DFT results

In experiments on Re2P (Pnma), a = 5.54, b = 2.939, c = 10.04 Å (diffraction, on the paper's own axes). BEEF-vdW predicts that Re2P [Pnma] has a lattice constant a of 5.563 Å, a length of lattice vector b of 2.953 Å and a cell length c of 10.106 Å.